DFT results

According to r2SCAN+SOC, the (11-20) surface of CaCu2As2 (P-3m1) (4.0 Å film) (remark: doubtful: it includes the strain energy of another functional's geometry) has a surface energy of 0.67 J/m².
At the r2SCAN+D3(BJ)-ATM level, indium replacing zinc (site 1 of 3) in Mg₂Zn₅O₇ (No. 12) (1-in-15 replacement) (remark: doubtful) shows a substitution energy of 1.73 eV.
According to r2SCAN+SOC, a (101̄1)-oriented surface of Pd₂AuBi₄ (No. 166) (slab thickness = 11.8 Å) has a work function of 4.15 eV.
As measured, bulk SnSe2 (P-3m1) has a band gap of 1.2 eV (300 K, optical absorption). According to HSE06+D3, a sheet of SnSe2 (R-3m) (3 layers) has a calculated band gap of 1.27 eV.
When undoped Nb2O5 (amorphous) is measured, the band gap is 3.4 eV. According to SCAN0, Co substituting for Nb in Nb2O5 (C2/m) (12.5% Co) (remark: doubtful) has a calculated widest gap near the Fermi level of 2.655 eV.
At the r2SCAN level, lead replacing aluminum (12-fold site) in CaRhAl₅ (No. 123) (1-in-20 replacement) shows a lattice constant a of 4.315 Å, a lattice constant c of 6.932 Å, a mean distance from the doped site to its 12 nearest neighbours of 3.122 Å and a change in volume per atom of 1.833 %.
According to r2SCAN, a film with its surfaces parallel to the (010) planes of Hf₃Ti₂In (~13 Å slab cut parallel to {110} of the tetragonal parent structure, with Mn occupying the outermost Ti sites) has a work function of 3.68 eV.
According to optB86b-vdW, hydrogen replacing oxygen (next to 1 Si) in SnGeSi₂O₈ (No. 81) (1-in-16 replacement) has a net spin moment of the cell of 1 μB and a largest spin moment on one atom of 0.334 μB.
At the HSE06 level, a film with its surfaces parallel to the (100) planes of Ca₃Mg₂Al₇ (approximately 14 Å thick, indexed in the ordered unit cell, with Ga on the outermost Al sites) shows a calculated band gap of 0.00 eV.
At the PET-OMat-S (machine-learned potential) level, neutral gold on the tin site (site 2 of 5) in PdAu₃Cu₃Sn₅ (No. 8) (supercell size: 36 atoms, reference: pure elements) shows a formation energy of 0.54 eV.
At the r2SCAN level, the (11-20) surface of Sc4InBiN2 (P-6m2) (8.2 Å film) shows a work function of 3.44 eV.
At the r2SCAN level, KNaLa2Sn4O12 (I4/mmm) shows an electron effective mass of 0.24 electron masses.